Cu2IrAg (No. 47), lattice parameters set to Ru2IrAg values
functional: WC
electronic DOS in a window of about ±0.2 eV centered on the Fermi energy: 0.885 states/eV per atom
average Fermi velocity: 3.528 10⁵ m/s

beta-platinum dioxide, under uniaxial strain of -3% in the [001] direction
functional: HSE06
remark: without LO-TO splitting
top zone-centre optical mode: 778 cm⁻¹
expt.: unstrained PtO2 (α, P-3m1): highest zone-centre phonon = 560 cm⁻¹ (Eg, highest of Raman-active modes only, Raman scattering)

TaNb2Au6In3 (No. 65)
functional: PBEsol
electronic DOS in a window of about ±0.4 eV centered on the Fermi energy: 0.443 states/eV per atom
modulus of rigidity (Hill average): 35.59 GPa
Hill Young's modulus EH: 98.61 GPa
polycrystalline Poisson's ratio ν (Hill average): 0.385
isotropic aggregate VP: 3.629 km/s
shear sound speed (polycrystalline): 1.568 km/s

WCoPt (No. 44), +2% axial strain along [010] at fixed cross-section
functional: r2SCAN
lowest Γ-point phonon frequency excluding acoustic modes (imaginary reported as negative): 113.0 cm⁻¹

ordered GaAs0.2Sb0.8 (No. 119)
functional: PBEsol
lowest Γ-point phonon frequency excluding acoustic modes (imaginary reported as negative): 44.73 cm⁻¹
κl,avg (300 K): 18.39 W/m-K
phonon thermal conductivity κph in the plane normal to c at 300 K: 20.19 W/m-K
isotopically pure lattice thermal conductivity κ_pure at 300 K, averaged over x, y and z: 18.72 W/m-K

MgCdSe2 (R3m)
functional: PBEsol
mean atomic volume: 27.2 Å³ per atom

HfSnS2Se2 (No. 8)
functional: rVV10
heat of formation: -0.89 eV/atom

Ta2Co (No. 140), (110) biaxial strain, ε = +1%
functional: optB88-vdW
remark: doubtful: the average over energy may be far from the value at the Fermi level itself, and can even change the other way
electronic DOS in a window of about ±0.2 eV centered on the Fermi energy: 0.859 states/eV per atom

Mg4S2SeTe (No. 12)
functional: LDA
theoretical direct band gap: 0.599 eV

Cu2MnSbS4 (No. 121)
functional: PBEsol+DMFT
max. long-lived d moment (PM state): 4.308 μ_B
maximum equal-time d-shell moment: 4.372 μ_B

CaHfN2 (No. 122)
functional: r2SCAN
heat of formation: -1.61 eV/atom

antifluorite potassium oxide (No. 225)
functional: HSE06
mean atomic volume: 21.9 Å³ per atom
expt.: volume = 22.22 Å³/atom (diffraction)